Calculated properties

| crystal | symmetry | case | measured | method | remark | result |
|---|---|---|---|---|---|---|
| Hf2ZrSnO8 | I-42m | - | - | MACE-MPA-0+D3(BJ) (machine-learned potential) | - | volume 11.4 Å³ per atom |
| ZrO2 | P42/nmc | at 7.5 GPa | ZrO2 (P42/nmc) at ambient pressure: volume = 11.13 Å³/atom (diffraction) | rigid-ion Morse (force field) | doubtful: this method may have relaxed the cell to another structure than the given one | volume 10.8 Å³ per atom |
| Sm6Co2Al | Immm, orthorhombic | - | - | PBE | - | a 9.464 angstrom; unit-cell parameter b 9.777 angstrom; length of lattice vector c 10.12 angstrom |
| Zr2CSn MAX phase | - | - | - | SCAN | - | DOS near E_F (about ±0.2 eV) 0.372 states/eV per atom |